DFT results

Crystal	Symmetry	System	Theory	Result	observed
tetragonal lanthanum scandium tin silicide (La₂Sc₂SnSi)	I4mm	(001) biaxial strain, ε = -0.5%	DFT (PBEsol)	lattice parameter a 4.376 angstrom; c-axis lattice parameter 16.36 angstrom; mass density 5.454 g/cm3; mean NN distance 3.004 angstrom; smallest first-neighbour distance of tin 3.036 angstrom; longest Sn–neighbour distance in the first coordination sphere 3.377 angstrom	-
GaAlBi2	P3m1	-2.4% uniaxial strain along [0001]	DFT (PBEsol)	lattice parameter a 4.497 angstrom; c-axis lattice parameter 7.181 angstrom; mass density 6.797 g/cm3; mean NN distance 2.726 angstrom; smallest first-neighbour distance of bismuth 2.718 angstrom; longest Bi–neighbour distance in the first coordination sphere 2.737 angstrom	-
tetragonal SnSeN₂S	I4̄m2	+2% strain applied along the [110] axis	DFT (PBEsol)	lattice parameter a 3.577 angstrom; c-axis lattice parameter 12.15 angstrom; mass density 5.508 g/cm3; mean NN distance 2.102 angstrom; smallest first-neighbour distance of sulfur 2.494 angstrom; longest S–neighbour distance in the first coordination sphere 2.565 angstrom	-
titanium tin sulfide (TiSnS₄)	-	nanosheet	DFT (PBE)	lattice parameter a 3.559 angstrom; unit-cell parameter b 6.299 angstrom; mean NN distance 2.485 angstrom; separation of the outermost nuclei along the surface normal 2.899 angstrom; smallest first-neighbour distance of sulfur 2.453 angstrom; longest S–neighbour distance in the first coordination sphere 2.628 angstrom	-
Cu2CdSnO4	P-3m1	-3% uniaxial strain along [1-100]	DFT (PBEsol)	lattice parameter a 3.342 angstrom; c-axis lattice parameter 11.59 angstrom; mass density 6.138 g/cm3; mean NN distance 1.895 angstrom; smallest first-neighbour distance of tin 2.188 angstrom; longest Sn–neighbour distance in the first coordination sphere 2.215 angstrom	-
orthorhombic ZnSb	Pbca	+1% uniaxial strain along [100]	DFT (r2SCAN)	lattice parameter a 6.279 angstrom; unit-cell parameter b 7.718 angstrom; c-axis lattice parameter 8.113 angstrom; mass density 6.322 g/cm3; mean NN distance 2.659 angstrom; smallest first-neighbour distance of zinc 2.656 angstrom	ZnSb (orthorhombic ZnSb, Pbca): a = 6.162 Å (single crystal, 9 K, single-crystal XRD, on the paper's own axes); unstrained ZnSb (orthorhombic, Pbca): density 6.33 g/cm³ (298 K)
α-lithium metaaluminate	-	(0001) biaxial strain, ε = +1.2%	DFT (PBEsol)	lattice parameter a 2.837 angstrom; c-axis lattice parameter 14.14 angstrom; mass density 3.331 g/cm3; mean NN distance 1.975 angstrom; smallest first-neighbour distance of oxygen 1.927 angstrom; longest O–neighbour distance in the first coordination sphere 2.117 angstrom	unstrained LiAlO2 (α, R-3m): a = 2.799, c = 14.18 Å, density 3.4 g/cm³ (theoretical density)
rhombohedral GeSi₄C₅	R3m	-	DFT (PBE)	lattice parameter a 3.126 angstrom; c-axis lattice parameter 38.41 angstrom; mass density 3.756 g/cm3; mean NN distance 1.904 angstrom	-
cubic PbZrO3	Pm-3m	at 4 GPa	DFT (PBEsol)	lattice parameter a 4.112 angstrom; mass density 8.273 g/cm3; mean NN distance 2.226 angstrom; smallest first-neighbour distance of zirconium 2.056 angstrom; longest Zr–neighbour distance in the first coordination sphere 2.056 angstrom; dilatation ΔV/V -2.215 %	PbZrO3 (cubic perovskite, Pm-3m) at ambient pressure: density 7.9826 g/cm³ (520 K, X-ray density from lattice constant); PbZrO3 (cubic perovskite, paraelectric, Pm-3m) at ambient pressure: a = 4.16 Å (523 K)
Sr2NbInO6	Fm-3m	-	DFT (PBE)	lattice parameter a 8.250 angstrom; mass density 5.666 g/cm3; mean NN distance 2.186 angstrom; smallest first-neighbour distance of oxygen 1.983 angstrom; longest O–neighbour distance in the first coordination sphere 2.142 angstrom	-
hexagonal manganese monosulfide (MnS)	P6₃/mmc	under 6 GPa	DFT (PBE)	lattice parameter a 3.360 angstrom; c-axis lattice parameter 5.772 angstrom; mass density 5.119 g/cm3; mean NN distance 2.418 angstrom; smallest first-neighbour distance of manganese 2.418 angstrom; longest Mn–neighbour distance in the first coordination sphere 2.418 angstrom	MnS (Fm-3m) at ambient pressure: density 4.05 g/cm³ (298 K)
trigonal NbSbBr	P3m1	-	PBE+D3(BJ)	lattice parameter a 3.243 angstrom; c-axis lattice parameter 7.590 angstrom; mass density 7.075 g/cm3; mean NN distance 2.742 angstrom; smallest first-neighbour distance of antimony 2.965 angstrom; longest Sb–neighbour distance in the first coordination sphere 3.243 angstrom	-
rhombohedral Mg₂TiGeO₆	R3	+1% strain applied along the [0001] axis	DFT (LDA)	lattice parameter a 4.963 angstrom; c-axis lattice parameter 13.74 angstrom; mass density 4.503 g/cm3; mean NN distance 1.890 angstrom; smallest first-neighbour distance of magnesium 2.018 angstrom; longest Mg–neighbour distance in the first coordination sphere 2.153 angstrom	-
cubic tantalum metal (Ta)	Im3̄m	-	DFT (PBEsol)	lattice parameter a 3.282 angstrom; mass density 16.99 g/cm3; mean NN distance 2.843 angstrom	a = 3.298 Å (cI2), density 16600 kg/m³ (at STP)
orthorhombic Mn-Co-Ni compound MnCo₂Ni	Pmma	-	DFT (PBE)	lattice parameter a 4.978 angstrom; unit-cell parameter b 3.539 angstrom; c-axis lattice parameter 4.998 angstrom; mass density 8.731 g/cm3; mean NN distance 2.474 angstrom; smallest first-neighbour distance of manganese 2.463 angstrom	-
rhombohedral TiSi₃O₈	R3m	-	DFT (PBEsol)	lattice parameter a 5.380 angstrom; c-axis lattice parameter 26.95 angstrom; mass density 1.918 g/cm3; mean NN distance 1.630 angstrom	-
trigonal magnesium zinc oxide (Mg₅ZnO₆)	P3̄m1	-	DFT (PBEsol)	lattice parameter a 2.986 angstrom; c-axis lattice parameter 14.60 angstrom; mass density 4.165 g/cm3; mean NN distance 2.105 angstrom	-
orthorhombic scandium orthotantalate (ScTaO₄)	Pmn2₁	-	DFT (PBEsol)	lattice parameter a 3.913 angstrom; unit-cell parameter b 6.320 angstrom; c-axis lattice parameter 9.384 angstrom; mass density 4.149 g/cm3; mean NN distance 1.908 angstrom	-
TaNbC2	P4/mmm	-	DFT (PBE)	lattice parameter a 3.168 angstrom; c-axis lattice parameter 4.473 angstrom; mass density 11.02 g/cm3; mean NN distance 2.237 angstrom	-
tetragonal lead titanium oxide	P4mm	(001) biaxial strain, ε = +1%	DFT (PBEsol)	lattice parameter a 3.914 angstrom; c-axis lattice parameter 4.090 angstrom; mass density 8.031 g/cm3; mean NN distance 2.010 angstrom; smallest first-neighbour distance of lead 2.524 angstrom; longest Pb–neighbour distance in the first coordination sphere 2.799 angstrom	unstrained PbTiO3 (P4mm): density 7.72 g/cm³ (ceramic); unstrained PbTiO3 (tetragonal, P4mm): a = 3.897, c = 4.144 Å
Au2CuSn3	C2/m	+1% biaxial strain in the (001) plane	DFT (PBE)	lattice parameter a 13.38 angstrom; unit-cell parameter b 4.401 angstrom; c-axis lattice parameter 9.180 angstrom; mass density 10.00 g/cm3; mean NN distance 2.745 angstrom; smallest first-neighbour distance of gold 2.658 angstrom	-
tetragonal strontium calcium tantalum oxide (SrCaTa₂O₆)	I4̄2m	(110) biaxial strain, ε = +3%	DFT (PBEsol)	lattice parameter a 5.645 angstrom; c-axis lattice parameter 8.289 angstrom; mass density 7.369 g/cm3; mean NN distance 2.146 angstrom; smallest first-neighbour distance of tantalum 1.990 angstrom; longest Ta–neighbour distance in the first coordination sphere 2.074 angstrom	-
GeC	P3m1	-4.5% biaxial strain in the (0001) plane	DFT (r2SCAN)	lattice parameter a 3.081 angstrom; c-axis lattice parameter 13.35 angstrom; mass density 6.402 g/cm3; mean NN distance 1.913 angstrom; smallest first-neighbour distance of germanium 1.913 angstrom; longest Ge–neighbour distance in the first coordination sphere 1.969 angstrom	-
WS3	P6/mmm	at 3 GPa	DFT (PBEsol)	lattice parameter a 8.909 angstrom; c-axis lattice parameter 4.589 angstrom; mass density 4.423 g/cm3; mean NN distance 2.301 angstrom; smallest first-neighbour distance of sulfur 2.294 angstrom; longest S–neighbour distance in the first coordination sphere 2.307 angstrom	-